- w-BN, P<sub>N</sub>, 1 in 24: GGA-PBEsol substitutional energy 6.68 eV
- Zr<sub>2</sub>CSe (No. 166), (11-20)-oriented surface, 6.9 Å film: GGA-PBEsol density of electronic states g(E) within roughly 0.2 eV on either side of the Fermi level 0.531 states/eV per atom
- SnSi<sub>2</sub>O<sub>6</sub> (No. 15), V<sub>Sn</sub> (q = 0), 36-atom cell, from the pure elements: PBEsol+D3 (remark: doubtful: it includes the strain energy of another functional's geometry) energy of formation 11.64 eV
- WMoSe4 (C2/m), neutral Se interstitial, 24-atom cell, from the pure elements: rev-vdW-DF2 (remark: doubtful: the cells may differ in a second way, such as a distortion that only some of them made, so their differences needn't come from the stated change) energy of formation 3.35 eV
- rock-salt GdN: LDA lattice parameter a 4.888 Å, crystallographic density D<sub>x</sub> 9.743 g/cm³, mean nearest-neighbor separation 2.444 Å, minimum distance between any two atoms 2.444 Å [measured: a = 4.99 Å (NaCl type), density = 9.1 g/cm³ (cubic, 298 K)]
- InGaSSe (No. 160): rev-vdW-DF2 computed minimum vertical band gap 0.474 eV
- In<sub>2</sub>GaAs<sub>3</sub> (No. 156), (11-20)-oriented surface, 6.3 Å film: GGA-PBEsol ionization energy 4.97 eV
- BaFeO3 (Pm-3m): r²SCAN bulk elastic modulus 160 GPa [measured: bulk modulus = 120 GPa (powder X-ray diffraction in a diamond-anvil cell to 50 GPa)]
- Mg<sub>2</sub>ZnIn (No. 44): GGA-PBE density of electronic states g(E) within roughly 0.4 eV on either side of the Fermi level 0.367 states/eV per atom, mixing energy relative to MgIn and MgZn in the P-6m2 structure 8.567 meV atom⁻¹
- SnSi<sub>3</sub> (No. 63), (001)-oriented surface, 8.0 Å film, hydrogen-capped: HSE06@PBE computed VBM–CBM gap 1.78 eV
- TaNbSSe<sub>3</sub> (No. 156), Bi<sub>Se</sub> (site 2 of 6), 1 in 18: MACE-MPA-0 (machine-learned potential) (remark: doubtful: it includes the strain energy of another functional's geometry) substitutional energy 1.48 eV
- Sn<sub>3</sub>Si (No. 115): PET-OMAD-S (machine-learned potential) largest normal-mode wavenumber at the simulation cell's Brillouin-zone center 311.0 cm-1, enthalpy of mixing ΔH<sub>mix</sub> with respect to pure Fd-3m silicon and Fd-3m tin 96.58 meV atom⁻¹
- Ti<sub>2</sub>Pt<sub>2</sub>GeSi (No. 115), Au<sub>Pt</sub>, 1 in 16: r²SCAN lattice parameter a 4.181 Å, lattice constant c 5.918 Å, average distance from the dopant site to its 8 nearest neighbors 2.604 Å, change in average atomic volume 0.369 %
- HfNbAl6 (C2/m), neutral Nb-on-Hf antisite, 48-atom cell: r²SCAN density of electronic states g(E) within roughly 0.4 eV on either side of the Fermi level 0.233 states/eV per atom
- Sn<sub>2</sub>GeSiO<sub>8</sub> (No. 65), Al<sub>Sn</sub>, 1 in 4: r²SCAN (remark: doubtful) substitutional energy -2.25 eV
- Bi1 Nb1 Se1 Te3 (Pmn2$_1$, #31): LDA cell volume per atom 29.1 Å³ per atom
- Sn<sub>3</sub>CGe<sub>2</sub> (No. 156), (11-20)-oriented surface, 6.1 Å film: GGA-PBEsol surface energy γ 0.40 J/m^2
- Ac<sub>4</sub>O<sub>4</sub>Br<sub>3</sub>Cl (No. 107): r²SCAN ⟨ε<sub>∞</sub>⟩ 3.984, static refractive index n(0) averaged over directions 1.996, signed birefringence (n<sub>ε</sub> − n<sub>ω</sub>) -0.038
- WTiS<sub>4</sub> (No. 74): PET-OMAD-S (machine-learned potential) G<sub>Hill</sub> 37.93 GPa, aggregate Young's modulus Y (VRH) 96.01 GPa, largest normal-mode wavenumber at the simulation cell's Brillouin-zone center 381.6 cm-1, Poisson's ratio from the Hill-averaged bulk and shear moduli 0.266, polycrystalline longitudinal elastic wave velocity v<sub>l</sub> 4.562 km/s, polycrystalline transverse sound velocity 2.577 km/s
- HfSnS<sub>2</sub>Se<sub>2</sub> (No. 6), 2D sheet, 2 layers: PBE+D3(BJ) energy of cleavage 0.36 J/m^2
- L12 PtNi3 (Pm-3m), Co substituting for Pt, 1 in 8: GGA-PBE lattice parameter a 3.637 Å, average distance from the dopant site to its 12 nearest neighbors 2.523 Å, change in average atomic volume -1.265 %
- IrRh (No. 47): PET-OMAD-S (machine-learned potential) cell volume per atom 13.8 Å³ per atom
- YInAl<sub>2</sub>O<sub>6</sub> (No. 146): HSE06@PBE computed VBM–CBM gap 5.12 eV
- WTiC<sub>2</sub> (No. 166), (11-20)-oriented surface, 9.1 Å film: GGA-PBE WF 4.22 eV
- Be16SbTe15 (I-43m): PBE+D3(BJ) computed largest spacing between adjacent energy levels near the Fermi level 1.766 eV, computed gap between the highest occupied and lowest unoccupied levels 0.000 eV
- rock-salt SrSe: r²SCAN lattice parameter a 6.277 Å, crystallographic density D<sub>x</sub> 4.473 g/cm³, mean nearest-neighbor separation 3.139 Å, minimum distance between any two atoms 3.139 Å [measured: a = 6.232 Å, density = 4.54 g/cm³]
- Pt<sub>2</sub>Pd<sub>4</sub>Si<sub>3</sub> (No. 38), Zn<sub>Pd</sub> (site 1 of 3), 1 in 16: LAK (remark: doubtful: it includes the strain energy of another functional's geometry) substitutional energy 0.86 eV
- Mo (Im-3m), (110) surface, 19.8 Å film: GGA-PBE WF 4.25 eV [measured: work function = 4.95 eV ((110) face)]
- PbCdSSe (No. 156), Bi<sub>Cd</sub>, 1 in 9: SevenNet-l3i5 (machine-learned potential) (remark: doubtful: it includes the strain energy of another functional's geometry) substitutional energy 0.33 eV
- Hf<sub>5</sub>Zr<sub>2</sub>N<sub>7</sub> (No. 12): r²SCAN density of electronic states g(E) within roughly 0.4 eV on either side of the Fermi level 0.289 states/eV per atom
- SnGeF4 (C2221): GGA-PBE polycrystalline longitudinal elastic wave velocity v<sub>l</sub> 2.034 km/s, polycrystalline transverse sound velocity 1.255 km/s, Θ<sub>D</sub> (elastic) 153.7 K
- Zn<sub>2</sub>TeSe (No. 115): PBE+U cell volume per atom 26.7 Å³ per atom